| Crystal | Space group | Case | Method | Remark | Result | observed |
|---|---|---|---|---|---|---|
| B2FeRe | Amm2 | - | optB88-vdW | doubtful: it includes the strain energy of another functional's geometry | formation energy per atom -0.23 eV atom⁻¹ | - |
| Cs2TlVSe4 | I-42m | at 0.5 GPa | HSE | - | calculated energy band gap 2.45 eV | - |
| Cl6In2NaSc | R3 | - | GGA-PBEsol | - | wavenumber of the lowest-lying optical phonon at the Brillouin zone centre (negative if imaginary) 36.82 cm-1; one-third of the trace of the high-frequency dielectric tensor 3.972; polarization-averaged long-wavelength refractive index 1.993; birefringence n∥ − n⊥ relative to the optic axis -0.034 | - |
| CoMn2Sn | F-43m | ε_[111] = -2.4%, uniaxial | HSE03 | - | calculated energy band gap 0.00 eV | - |
| w-boron nitride | P63mc | (11-20) in-plane biaxial strain of +0.5% | GGA-PBEsol | - | calculated direct gap Eg,dir 8.159 eV | BN (hexagonal (layered), P63/mmc): smallest direct gap = 6.42 eV (film, 300 K, photocurrent excitation spectroscopy) |
| Sn3SeS5 | P3m1 | +1.5% biaxial strain in the (0001) plane, other dimensions held | rVV10 | - | strain energy per atom 4.667 meV per atom; mean biaxial stress (tension positive) 1.995 GPa | - |
| ordered MgS0.5Se0.25Te0.25 | I-42m | - | TASK | doubtful | hole effective mass mh* harmonically averaged over directions 1.097 m₀ | - |
| AgAlLaY | P4mm | - | HSE | - | calculated energy band gap 0.00 eV | - |